Simulation summary

PET-OMAD-S+D3(BJ) (machine-learned potential) predicts that ordered WS1.5Se0.5 [Pmm2] (+1% [001] uniaxial strain) has a lowest zone-center optical phonon frequency (negative if imaginary) of 30.98 cm-1. PBE gives Cu2TlInSe4 [I-4] (-2.4% uniaxial strain along [001]) a volume of 25.9 Å³/atom. PBE gives a nanosheet of Sr2CuO2I2 (biaxial in-plane strain ε = +1%) a mean nearest-neighbour (NN) spacing of 2.601 Å, a height difference Δz between the highest and lowest atoms of 6.825 Å, a shortest I nearest-neighbour distance of 3.386 Å and a longest I bond length in the first coordination shell of 3.412 Å. optB88-vdW predicts that CuBr [Fm-3m] has a volume of 20.1 Å³/atom. Experimentally, CuBr (F-43m) has a volume of 23.03 Å³/atom (diffraction).